Simulation summary

formula, space group, system, theory, remark, result, measured
epsilon-gallium(II) selenide, -, "sheet, number of layers: 3", HSE06@PBE, -, calculated minimum direct energy gap 1.946 eV, "bulk GaSe (2H epsilon layered hexagonal, P-6m2): smallest direct gap 2.02 eV (300 K, optical absorption)"
trigonal SnZr3S8, "P-3m1, trigonal", "sheet, number of layers: 3", PBE+D3(BJ), -, mean NN distance 2.567 Å; vertical height h between the lowest and highest atoms 14.44 Å; average interlayer spacing 5.748 Å, -
InGa5N6, P3m1, -, GGA-PBE, -, calculated largest eigenvalue gap in the neighborhood of the Fermi level 0.734 eV; calculated gap between the highest occupied and lowest unoccupied levels 0.734 eV, -
trigonal ordered Hg0.25Cd0.5Zn0.25O, "P3m1, trigonal", -, GGA-PBEsol, -, lattice parameter along the a axis 3.467 Å; c-axis lattice parameter 11.70 Å; mass density 7.562 g/cm^3; mean NN distance 2.099 Å; minimum atomic pair distance r_min 1.924 Å, -
tetragonal Hf5CN4, "I4/m, tetragonal", "(110) face, film thickness 5.1 Å", r²SCAN, doubtful: it includes the strain energy of another functional's geometry, surface energy σ 2.26 J m-2, -
WZ aluminum arsenide, -, "(10-10) face, film thickness 7.0 Å", rSCAN, -, conduction band minimum below the vacuum level 3.78 eV, AlAs (F-43m): electron affinity 3.56 eV
rhombohedral GaTlSeTe, "R3m, rhombohedral", "sheet, number of layers: 2", PBE+D3(BJ), -, mean NN distance 2.663 Å; vertical height h between the lowest and highest atoms 13.56 Å; average interlayer spacing 8.245 Å, -
monoclinic ordered Ga0.5Al1.5BP3, "Cm, monoclinic", "Sn replacing Al (site 2 of 3), 1 out of 9", GGA-PBE, -, calculated largest eigenvalue gap in the neighborhood of the Fermi level 0.674 eV; calculated gap between the highest occupied and lowest unoccupied levels 0.000 eV, -